Computed values

Formula; Symmetry; Case; Functional; Calculated VBM–CBM gap [eV]; observed
Zn2GeSiN4; Pc; +0.5% biaxial strain in the (100) plane; HSE06@PBE; 3.84; -
HfSi4C5; P3m1; -; HSE06@PBE; 2.05; -
silver lithium sulfide (AgLiS); Cmcm; -2% biaxial strain in the (010) plane; LDA; 1.23; -
molybdenum tungsten selenide (MoWSe4); P-6m2; -; LDA (VWN); 0.74; Mo0.5W0.5Se2 (monolayer, P63/mmc): optical gap 1.57 eV (monolayer, 300 K, photoluminescence)